Computed values

Within DFT-PBE, Fe1 Mn1 Ti2 [#123] is found to have an atomic volume of 13 Å^3/atom. Within DFT-PBEsol, Pt4GePb [P-6m2] is found to have an atomic volume of 17 Å^3/atom. K2NiF4-type Ba2RuO4 [I4/mmm] was studied in DFT-PBEsol, where its atomic volume equals 15 Å^3/atom. Cu2 Ir1 Ni2 [#166] was studied in DFT-PBEsol, where its atomic volume equals 12 Å^3/atom. ZnHgSSe [Pmm2] (+3% biaxial strain in the (001) plane) was studied in Stillinger-Weber (force field), where its atomic volume equals 25 Å^3/atom. Within MACE-MPA-0+D3(BJ) (machine-learned potential), ScIn3N4 [Pm-3m] (-4.5% biaxial strain in the (001) plane) is found to have an atomic volume of 12 Å^3/atom. Within PET-OMAD-S (machine-learned potential), YTaAg3Ga3 [P-4m2] is found to have an atomic volume of 18 Å^3/atom. Within PET-OMat-S (machine-learned potential), Li2MnFeO4 [P2] (-1.5% biaxial strain in the (001) plane) is found to have an atomic volume of 9 Å^3/atom. Within rev-vdW-DF2, Mg2 O3 Zn1 [#123] is found to have an atomic volume of 16 Å^3/atom. Se4 Ta1 V1 [#65] was studied in DFT-PBE, where its atomic volume equals 23 Å^3/atom. Cd2 S3 Se1 Zn2 [#160] (+1.5% uniaxial strain along [0001]) was studied in SevenNet-0+D3(BJ) (machine-learned potential), where its atomic volume equals 23 Å^3/atom. Nb1 Pt1 Se4 [#10] (at 6 GPa) was studied in PBE+D3(BJ), where its atomic volume equals 19 Å^3/atom. Ba1 O9 Sn3 Sr2 [#123] (-0.8% biaxial strain in the (001) plane) was studied in PET-OMAD-S+D3(BJ) (machine-learned potential), where its atomic volume equals 13 Å^3/atom. Within DFT-PBEsol, BeGeCTe [I212121] (+1.5% biaxial strain in the (010) plane) is found to have an atomic volume of 17 Å^3/atom. Cd6 S3 Se2 Te1 [#8] was studied in DFT-PBEsol, where its atomic volume equals 27 Å^3/atom. B1 C1 Ru1 [#187] was studied in MACE-MPA-0 (machine-learned potential) (remark: doubtful: it relaxed to a cell whose proportions differ from the given one's by over 8%), where its atomic volume equals 9 Å^3/atom. O5 Ti1 W1 [#31] was studied in DFT-PBE, where its atomic volume equals 14 Å^3/atom. Al1 Co1 Ni2 [#160] was studied in EAM (force field) (remark: doubtful: it relaxed to a cell whose proportions differ from the given one's by over 8%), where its atomic volume equals 12 Å^3/atom. Ge1 Sc2 Se2 Te2 [#44] (-3% uniaxial strain along [001]) was studied in DFT-PBE, where its atomic volume equals 26 Å^3/atom. Within DFT (LDA), Al4N3F3 [C2] is found to have an atomic volume of 9 Å^3/atom. Cu2 Ga1 In1 O4 [#12] was studied in PET-OMAD-S (machine-learned potential), where its atomic volume equals 12 Å^3/atom. Within DFT-PBE, Bi1 Hf2 Pb2 Sr2 [#9] is found to have an atomic volume of 31 Å^3/atom. Within PBE+D3(BJ), HfMoCl6 [P312] (at 3 GPa) is found to have an atomic volume of 21 Å^3/atom. Measurements on TiO2 (P42/mnm) find a volume of 10.40 Å³/atom (diffraction). Within DFT-PBE, TiO2 [Pnma] is found to have an atomic volume of 17 Å^3/atom.